[PBE] S₅TaV in Pm: volume = 22.2 Å³ per atom
[PET-MAD-S 1.6 (machine-learned potential)] C₄NbTa₂Ti in P2/m, -0.75% biaxial strain in the (001) plane: volume = 10.8 Å³ per atom
[GFN1-xTB (tight binding)] wurtzite GaP in P63mc, at 1.5 GPa: volume = 22.1 Å³ per atom [observed: GaP (F-43m) at ambient pressure: volume 20.24 Å³/atom (diffraction)]
[PBEsol] In₂N₅Sc₃ in I4/mmm: volume = 11.8 Å³ per atom
[r2SCAN] As₅GaIn₅N in P3m1: volume = 25.7 Å³ per atom
[PBEsol] AgIn in P4/mmm, +1% biaxial strain in the (110) plane: volume = 19.9 Å³ per atom
[MACE-MPA-0 (machine-learned potential)] FeMnNiPt in Pmmm, -2.4% biaxial strain in the (001) plane: volume = 12.8 Å³ per atom
[PBE] GaInSeTe in Fmmm, +2.4% uniaxial strain along [100]: volume = 29.6 Å³ per atom
[MACE-MPA-0 (machine-learned potential)] CuNi in I4₁/amd, +0.75% biaxial strain in the (001) plane: volume = 11.4 Å³ per atom
[PBEsol] ClIInNa in R3m, at 2 GPa: volume = 28.6 Å³ per atom
[PBEsol] zincblende BP in F4̄3m: volume = 11.6 Å³ per atom [observed: volume 11.68 Å³/atom (diffraction)]
[MACE-MPA-0 (machine-learned potential)] IrMn in P4/mmm, +1.5% uniaxial strain along [110]: volume = 13.8 Å³ per atom [observed: unstrained IrMn (P4/mmm): volume 13.53 Å³/atom (diffraction)]